Computed values

Compound	Space group	Case	experimental value	Theory	Remark	Result
Ca₂SrZr₃O₉	P4/mmm	-	-	rigid-ion Morse (force field)	-	frequency of the lowest Γ-point optical mode (negative values denote imaginary frequencies) -89.29 1/cm
Ga₂AlP₂Sb	Imm2	-	-	DFT (PBEsol)	-	cell parameter a 4.011 Å; lattice parameter b 4.013 Å; lattice parameter c 17.03 Å; mass per unit volume 4.244 g cm⁻³; ⟨dNN⟩ 2.425 Å; d_min(Ga–first shell) 2.393 Å
ordered Si₀.₅Ge₀.₅	Pmma	+2.4% biaxial strain in the (100) plane	Si0.5Ge0.5 (diamond-type random alloy, Fd-3m): highest zone-centre phonon 490 cm⁻¹ (film, 300 K, Raman scattering)	Tersoff (force field)	without LO-TO splitting	highest optical phonon frequency at Γ 496 1/cm
Y₂ZrN₂S₂	P6̄m2	-	-	PBE0@PBE	-	calculated direct band gap 2.788 eV
RuPdGe₂	Pmn2₁	-1.5% biaxial strain in the (100) plane	-	PET-OMat-S (machine-learned potential)	-	elastic strain energy 5.015 meV/atom; mean biaxial stress (tension positive) -3.320 GPa
TaHfMoC₃	P3m1	-	-	DFT (PBE)	-	ΔEf -0.54 eV/atom
BaSrZr₂O₆	Imm2	at 8 GPa	-	PET-OMat-S (machine-learned potential)	-	volume 14.0 Å³/atom
In₂Ga₃As₃Bi₂	R3m	on the lattice of In2Ga3As3Sb2	-	PBE+D3(BJ)	-	density of states within about 0.2 eV of the Fermi energy 0.140 states/eV per atom
ordered Si₀.₅Ge₀.₂₅Sn₀.₂₅	P3m1	+1.5% uniaxial strain along [0001], other dimensions held	-	r2SCAN meta-GGA	-	⟨dNN⟩ 2.485 Å; d_min(Ge–first shell) 2.469 Å; d_max from Ge to its first coordination shell 2.573 Å
Pt2Mo-type VNi₂	Immm	+1% uniaxial strain along [100]	-	DFT-LDA	-	density of states within about 0.2 eV of the Fermi energy 0.838 states/eV per atom; average electron speed at the Fermi level 3.543 10⁵ m/s
Ni₅Ga₃Pb₂	Cmcm	-	-	DFT (PBE)	-	maximum spin magnetic moment on a single atom 0.000 Bohr magnetons
ordered Cd₀.₈Zn₀.₂O	I4/mmm	-	-	DFT (PBE)	doubtful	density of states within about 0.2 eV of the Fermi energy 0.045 states/eV per atom
ZnSiBi₂	P4/mmm	-	-	PBE+SOC	doubtful	average electron speed at the Fermi level 8.118 10⁵ m/s
Ti₃VO₈	P6₃mc	-	-	DFT (PBEsol)	-	ΔEf -2.84 eV/atom
Cr	Im-3m	-	shear modulus 115 GPa (handbook value), Young's modulus 290 GPa (bcc, 293 K), C11 339.8 GPa (bcc, 298 K), C12 67.8 GPa (single crystal, 300 K)	DFT (PBE)	-	density of states within about 0.2 eV of the Fermi energy 0.709 states/eV per atom; average electron speed at the Fermi level 5.251 10⁵ m/s; Hill-averaged shear modulus GH 128.4 GPa; VRH Young's modulus 331.6 GPa; elastic tensor component C11 517.9 GPa; elastic tensor component C12 137.2 GPa
half-Heusler titanium cobalt antimonide	F4̄3m	-2.4% uniaxial strain along [110]	-	DFT (PBEsol)	-	frequency of the lowest Γ-point optical mode (negative values denote imaginary frequencies) 235.3 1/cm; mean electronic dielectric constant ε∞ 19.76; mean long-wavelength refractive index 4.446